We ran PET-MAD-S 1.6 (machine-learned potential) on Ti2TaAl9 intermetallic (C2/m, No. 12) and found that its volume is 16 Å³ per atom.
When RhPd5 (P4/mmm) is calculated with PBEsol, the volume is 14 Å³ per atom.
We ran BEEF-vdW on indium gallium sulfide (InGaS3) (Cmc2_1, No. 36) and found that its volume is 24 Å³ per atom.
We ran optB88-vdW on calcium zinc aluminum germanide (Ca3ZnAl3Ge2) (P-62m, No. 189) and found that its volume is 21 Å³ per atom.
When Ba3Sr intermetallic (Cmcm, No. 63) is calculated with PET-OMAD-S (machine-learned potential), the volume is 56 Å³ per atom.
When Y2Pd5SiGe (P4mm, No. 99) is calculated with MACE-MPA-0 (machine-learned potential), the volume is 18 Å³ per atom.
We ran r2SCAN on strontium calcium yttrium oxide (Sr3CaY2O6) (Cm, No. 8) and found that its volume is 15 Å³ per atom.
We ran r2SCAN on FeCo4Ni3 intermetallic (R3m, No. 160) and found that its volume is 11 Å³ per atom.
We ran r2SCAN on Ca2IrRhGa (C2) and found that its volume is 20 Å³ per atom.
We ran PBEsol on RhAu2Zn5 intermetallic (Fmmm, No. 69) and found that its volume is 14 Å³ per atom.
We ran rigid-ion Morse (force field) on LiCrGe2O6 (C2/c, No. 15) and found that its volume is 12 Å³ per atom. Experiment gives LiCrGe2O6 (P21/c) a volume of 10.79 Å³/atom (295 K, diffraction).
We ran SevenNet-l3i5 (machine-learned potential) on barium tantalum niobium oxide (Ba2TaNbO6) (Fm-3m, No. 225) and found that its volume is 14 Å³ per atom.
We ran r²SCAN+rVV10 on Sc2SnGeSb2Te8 (Pm, No. 6) and found that its volume is 31 Å³ per atom.
When Y2AuCuSi2 (P-6m2) is calculated with r2SCAN, the volume is 20 Å³ per atom.
When RaAg2SiSe4 (I222, No. 23) is calculated with PBEsol, the volume is 26 Å³ per atom.
When Hf2SnSSe5 (Cm) is calculated with r²SCAN+D3(BJ), the volume is 25 Å³ per atom.
We ran r2SCAN on InAu3Sn intermetallic (Pmmn, No. 59) and found that its volume is 21 Å³ per atom.
When barium zinc phosphide (BaZnP) (C2/m, No. 12) is calculated with PET-MAD-S 1.6 (machine-learned potential), the volume is 28 Å³ per atom.
When Cd3Zn3S2Te4 (Pm, No. 6) is calculated with PBEsol, the volume is 28 Å³ per atom.
When CdZn3S3Te (Imm2) is calculated with Stillinger-Weber (force field), the volume is 23 Å³ per atom.
We ran SevenNet-l3i5 (machine-learned potential) on cubic PdSe2 and found that its volume is 21 Å³ per atom. In the lab, PdSe2 (Pbca) shows a volume of 21.20 Å³/atom (diffraction).
When palladium selenide (Pd5Se4) (P2_1/c, No. 14) is calculated with PET-OMAD-S (machine-learned potential), the volume is 18 Å³ per atom.
When hafnium zirconium niobium nitride (Hf2ZrNbN4) (R-3m, No. 166) is calculated with PET-OMat-S (machine-learned potential), the volume is 12 Å³ per atom.
We ran optB88-vdW on rubidium mercury tin sulfide (Rb2Hg3Sn2S8) (P-1, No. 2) and found that its volume is 29 Å³ per atom.
We ran optPBE-vdW on YRu2BP (Cmcm, No. 63) and found that its volume is 15 Å³ per atom.
We ran SevenNet-0 (machine-learned potential) on tin fluoride (SnF3) (Fm-3m, No. 225) and found that its volume is 21 Å³ per atom.
We ran r2SCAN on Zr4Pd4In2BiSb (I-4) and found that its volume is 22 Å³ per atom.
We ran PBEsol on Nb2Mo5W (Immm) and found that its volume is 16 Å³ per atom.
We ran PBEsol on Na4Lu4SeS7 (R3m, No. 160) and found that its volume is 21 Å³ per atom.
We ran PBEsol on CsRbNiBi2 intermetallic (Cmcm, No. 63) and found that its volume is 36 Å³ per atom.
We ran SevenNet-0 (machine-learned potential) on zirconium tungsten cobalt silicide (ZrWCoSi2) (I-4m2, No. 119) and found that its volume is 15 Å³ per atom.
When Ir4Sb4Te3S (R3) is calculated with HSE06, the volume is 21 Å³ per atom.